DFT results

compound & space group & case & theory & remark & result & lab value \\
\hline
monoclinic ZnCu2SiSe3S(001) slab & Cm & - & HSE06, as a correction to r²SCAN+rVV10 & about 0.6 eV more on a face of like energy & ionisation energy by HSE06 5.18 eV; electron affinity by HSE06 at the most stable face 3.22 eV & - \\
Pb3SnTe4 & P4/mmm & (110) surface, atoms: as cut & HSE06, as a correction to r²SCAN+rVV10 & - & ionisation energy by HSE06 4.11 eV; electron affinity by HSE06 3.61 eV & - \\
ZnBeSi2N4 & I-4 & (110) surface & HSE06, as a correction to r²SCAN+rVV10 & from the mean of two faces 0.9 eV apart & ionisation energy by HSE06 7.20 eV; electron affinity by HSE06 2.43 eV & - \\
Ba4Ta2O9 & P63/m & (10-10) surface & HSE06, as a correction to r²SCAN & - & ionisation energy by HSE06 4.84 eV; electron affinity by HSE06 -0.81 eV & - \\
cubic BaK6Br8(100) slab & Fm-3m & - & HSE06, as a correction to r²SCAN+rVV10 & - & ionisation energy by HSE06 6.99 eV; electron affinity by HSE06 1.23 eV & - \\
triclinic Fe3MnBi4O12(102) slab & P1 & - & HSE06, as a correction to r²SCAN+rVV10 & from the mean of two faces 0.7 eV apart & ionisation energy by HSE06 5.37 eV; electron affinity by HSE06 at the most stable face 2.76 eV & - \\
monoclinic Ga2Cu2TeSe3(11-1) slab & C2 & - & HSE06, as a correction to r²SCAN+rVV10 & - & ionisation energy by HSE06 5.48 eV; electron affinity by HSE06 4.14 eV & - \\
zinc-blende ZnSe & F-43m & (110) surface & HSE06, as a correction to r²SCAN+rVV10 & - & ionisation energy by HSE06 6.28 eV; electron affinity by HSE06 3.81 eV & ionisation energy 6.82 eV ((110) face, photothreshold), electron affinity 4.12 eV ((110) face, photoemission ionisation energy minus band gap) \\
KNdCdTe3 & Cmcm & (100) surface, against: water & HSE06, as a correction to r²SCAN+rVV10 & a learned potential puts a cut that couldn't be used 0.06 J/m² lower; 4f levels left out & ionisation energy by HSE06 4.89 eV; electron affinity by HSE06 3.01 eV & - \\
monoclinic AlCdCuS3(010) slab & Cm & - & HSE06, as a correction to r²SCAN+rVV10 & - & ionisation energy by HSE06 5.77 eV; electron affinity by HSE06 at the most stable face 3.79 eV & - \\
rhombohedral MgCN2(01-12) slab & R-3m & - & HSE06, as a correction to r²SCAN & - & ionisation energy by HSE06 6.16 eV; electron affinity by HSE06 1.00 eV & - \\
GaInO3 II(10-10) slab & - & - & HSE06, as a correction to r²SCAN+rVV10 & - & ionisation energy by HSE06 7.31 eV; electron affinity by HSE06 at the most stable face 3.96 eV & - \\
MnWO4 & P2/c & (010) surface & HSE06, as a correction to r²SCAN+U+rVV10 & - & ionisation energy by HSE06 6.47 eV; electron affinity by HSE06 at the most stable face 3.19 eV & - \\
rhombohedral AlAsO3(11-20) slab & R-3 & - & HSE06, as a correction to r²SCAN+rVV10 & - & ionisation energy by HSE06 7.38 eV; electron affinity by HSE06 2.29 eV & - \\
tetragonal Sn2Ba3O7(001) slab & I4/mmm & - & HSE06, as a correction to r²SCAN+rVV10 & - & ionisation energy by HSE06 4.77 eV; electron affinity by HSE06 at the most stable face 1.15 eV & - \\
PbNi(BO3)2 & R-3 & (10-14) surface & HSE06, as a correction to r²SCAN+U+rVV10 & - & ionisation energy by HSE06 8.27 eV; electron affinity by HSE06 at the most stable face 5.33 eV & - \\
cubic BaZrO3 & Pm-3m & (100) surface & HSE06, as a correction to r²SCAN+rVV10 & - & ionisation energy by HSE06 5.44 eV; electron affinity by HSE06 at the most stable face 0.72 eV & - \\
cubic ordered InSb0.75As0.25(110) slab & P-43m & - & HSE06, as a correction to r²SCAN+rVV10 & - & ionisation energy by HSE06 4.85 eV; electron affinity by HSE06 at the most stable face 4.43 eV & - \\
orthorhombic Ga3CuAs2Te2(100) slab & Fmm2 & against: water & HSE06, as a correction to r²SCAN+rVV10 & from the mean of two faces 0.3 eV apart & ionisation energy by HSE06 5.08 eV; electron affinity by HSE06 3.88 eV & - \\
tetragonal GaInMgTe4(100) slab & I-4 & - & HSE06, as a correction to r²SCAN+rVV10 & about 0.5 eV less on a face of like energy & ionisation energy by HSE06 6.21 eV; electron affinity by HSE06 at the most stable face 4.21 eV & - \\
ilmenite-type ZnGeO3(0001) slab & - & - & HSE06, as a correction to r²SCAN+rVV10 & - & ionisation energy by HSE06 7.50 eV; electron affinity by HSE06 3.01 eV & - \\
BaSr2MgSi2O8 & P-3m1 & (01-11) surface & HSE06, as a correction to r²SCAN & about 2.3 eV more on a face of like energy & ionisation energy by HSE06 4.88 eV; electron affinity by HSE06 -1.78 eV & - \\
half-Heusler TiPtSn & F-43m & (111) surface & HSE06, as a correction to r²SCAN+rVV10 & from the mean of two faces 0.5 eV apart & ionisation energy by HSE06 4.39 eV; electron affinity by HSE06 3.08 eV & - \\
rhombohedral HgCaO2(01-12) slab & R-3m & - & HSE06, as a correction to r²SCAN+rVV10 & - & ionisation energy by HSE06 6.32 eV; electron affinity by HSE06 at the most stable face 2.50 eV & - \\
Cu2BeSnS4 & I-42m & (001) surface & HSE06, as a correction to r²SCAN+rVV10 & - & ionisation energy by HSE06 5.22 eV; electron affinity by HSE06 at the most stable face 4.05 eV & - \\
orthorhombic GaCdSbS(010) slab & Pca21 & against: water & HSE06, as a correction to r²SCAN+rVV10 & - & ionisation energy by HSE06 5.19 eV; electron affinity by HSE06 3.79 eV & - \\
half-Heusler SnCoNb(110) slab & - & - & HSE06, as a correction to r²SCAN+rVV10 & - & ionisation energy by HSE06 4.98 eV; electron affinity by HSE06 at the most stable face 3.52 eV & - \\
defect chalcopyrite ZnGa2Te4 & I-4 & (102) surface & HSE06, as a correction to r²SCAN+rVV10 & - & ionisation energy by HSE06 5.58 eV; electron affinity by HSE06 3.93 eV & - \\
orthorhombic ZrSrO3(010) slab & Pnma & - & HSE06, as a correction to r²SCAN+rVV10 & from the mean of two faces 1.6 eV apart; about 1.6 eV more on a face of like energy & ionisation energy by HSE06 5.85 eV; electron affinity by HSE06 0.51 eV & - \\
rhombohedral HfMgO3(0001) slab & R-3 & - & HSE06, as a correction to r²SCAN+rVV10 & about 1.4 eV more on a face of like energy & ionisation energy by HSE06 6.74 eV; electron affinity by HSE06 at the most stable face -0.02 eV & - \\
monoclinic HgCu2GeSeS3(110) slab & Cm & - & HSE06, as a correction to r²SCAN+rVV10 & about 0.3 eV more on a face of like energy; a learned potential puts a cut that couldn't be used 0.10 J/m² lower & ionisation energy by HSE06 5.41 eV; electron affinity by HSE06 at the most stable face 4.44 eV & - \\
monoclinic GaAgSeS(010) slab & Cc & - & HSE06, as a correction to r²SCAN+rVV10 & - & ionisation energy by HSE06 6.18 eV; electron affinity by HSE06 at the most stable face 4.27 eV & - \\